ordered Mg0.25Cd0.25Zn0.5S (I-4, no. 82) was studied in HSE, where its calculated least direct gap equals 3.27 eV.
CsCuThTe3 (Cmcm, no. 63) was studied in r²SCAN, where its calculated least direct gap equals 1.46 eV.
BeThN2 (Pna21) was studied in r2SCANh, where its calculated least direct gap equals 3.32 eV, its calculated band gap with spin-orbit coupling equals 2.70 eV, its density equals 8.59 g/cm³ and its energy above competing phases equals -10 meV/atom. In experiments on BeThN2 (hexagonal), the density is 9.464 g/cm³ (X-ray density).
Ba24Mo8O47S (P1, no. 1) was studied in HSEsol, where its calculated least direct gap equals 3.03 eV, its calculated band gap with spin-orbit coupling equals 2.96 eV, its density equals 6.28 g/cm³ and its energy above competing phases equals 22 meV/atom.
SrCaFeAlO5 (P212121, no. 19) was studied in HSE, where its calculated least direct gap equals 3.30 eV.
Mg2HgTe3 (Cc, no. 9) was studied in HSE, where its calculated least direct gap equals 2.07 eV.
Within HSE, Ca3SbN (P63/mmc, no. 194) is found to have a calculated least direct gap of 1.55 eV and a calculated band gap with spin-orbit coupling of 1.43 eV.
Bi2O(SeO3)(SeO4) (C2/c, no. 15) was studied in HSE06+D3, where its calculated least direct gap equals 4.52 eV, its calculated band gap with spin-orbit coupling equals 3.77 eV, its density equals 6.62 g/cm³ and its energy above competing phases equals 56 meV/atom.
Within HSE, KYHgTe3 (Cmcm, no. 63) is found to have a calculated least direct gap of 1.64 eV and a calculated band gap with spin-orbit coupling of 1.39 eV.
Sr3PtHfSnO9 (P21/c, no. 14) was studied in HSE, where its calculated least direct gap equals 3.01 eV.
Ge(SO4)2 (germanium(IV) sulfate) (P21/c, no. 14) was studied in HSE, where its calculated least direct gap equals 4.50 eV, its density equals 3.44 g/cm³ and its energy above competing phases equals 24 meV/atom. When Ge(SO4)2 (phase not stated) is measured, the density is 3.92 g/cm³.
Within HSE, Ca2Sc2O5 (R-3m) is found to have a calculated least direct gap of 5.50 eV.
Within HSE, YInS2 (R-3m) is found to have a calculated least direct gap of 2.79 eV and a density of 4.31 g/cm³.
Within HSE, TlAgV2O7 (C2, no. 5) is found to have a calculated least direct gap of 2.83 eV, a density of 5.40 g/cm³ and an energy above competing phases of 1 meV/atom.
SrLaNiTaO6 (Pc, no. 7) was studied in r2SCAN+U, where its calculated least direct gap equals 4.16 eV and its calculated band gap with spin-orbit coupling equals 4.10 eV.
Zn2Ga2S5 (C2, no. 5) was studied in HSE, where its calculated least direct gap equals 3.34 eV and its calculated band gap with spin-orbit coupling equals 3.33 eV.
Within HSE, BaSrCaH4Br2 (P4/nmm, no. 129) is found to have a calculated least direct gap of 2.80 eV and a calculated band gap with spin-orbit coupling of 2.55 eV.
ordered NaBa1.5Ca2.5B3N6 (P2/m, no. 10) was studied in HSE, where its calculated least direct gap equals 3.47 eV and its calculated band gap with spin-orbit coupling equals 3.42 eV.
Cs3Ta2As4O12Cl (R-3m, no. 166) was studied in HSE, where its calculated least direct gap equals 4.64 eV and its calculated band gap with spin-orbit coupling equals 4.34 eV.
InSbO4 (indium antimonate) (I41md, no. 109) was studied in r²SCAN, where its calculated least direct gap equals 1.09 eV and its calculated band gap with spin-orbit coupling equals 1.10 eV.
Ge2SiO6 (Pnma) was studied in HSE, where its calculated least direct gap equals 5.43 eV.
NdTaO4 (neodymium tantalate) (I222, no. 23) was studied in HSE (remark: 4f levels left out), where its calculated least direct gap equals 6.05 eV.
Within HSE, ordered In0.5Ga0.5N (I-42d, no. 122) is found to have a calculated least direct gap of 1.53 eV and a calculated band gap with spin-orbit coupling of 1.53 eV. Experimentally, In0.5Ga0.5N (alloy, wurtzite, P63mc) has a band gap of 1.75 eV (film, 295 K, optical absorption).
Within HSE, Mg3TeO6 (magnesium orthotellurate) (R-3, no. 148) is found to have a calculated least direct gap of 5.42 eV and a calculated band gap with spin-orbit coupling of 5.18 eV.
AlTaO4 (P2/c) was studied in HSE, where its calculated least direct gap equals 5.54 eV and its calculated band gap with spin-orbit coupling equals 5.28 eV.
A-site-ordered perovskite YCu3Fe4O12 was studied in r2SCAN+U, where its calculated least direct gap equals 0.97 eV.
Within HSE, ZnO (zinc oxide) (R-3, no. 148) is found to have a calculated least direct gap of 2.58 eV, a density of 4.99 g/cm³ and an energy above competing phases of 97 meV/atom. Experiment gives ZnO (P63mc) a band gap of 3.2 eV (300 K). Experiment gives ZnO (hexagonal, P63mc) a density of 5.7 g/cm³ (293 K).
PbCd2S3 (Pmn21, no. 31) was studied in HSE, where its calculated least direct gap equals 2.66 eV.
CdClF (R-3m) was studied in HSE06+D3, where its calculated least direct gap equals 4.67 eV, its calculated band gap with spin-orbit coupling equals 4.60 eV, its density equals 4.96 g/cm³ and its energy above competing phases equals 3 meV/atom.
Within HSE, ordered Sr0.5Ca0.5Te0.5Se0.5 (P63mc, no. 186) is found to have a calculated least direct gap of 3.22 eV and a calculated band gap with spin-orbit coupling of 2.13 eV.
Cs3Ga2AsSe3 (Pnma, no. 62) was studied in HSE, where its calculated least direct gap equals 2.30 eV and its calculated band gap with spin-orbit coupling equals 2.30 eV.
AlGeSe (R-3m) was studied in HSE06+D3, where its calculated least direct gap equals 1.55 eV, its calculated band gap with spin-orbit coupling equals 1.17 eV, its density equals 4.23 g/cm³ and its energy above competing phases equals 15 meV/atom.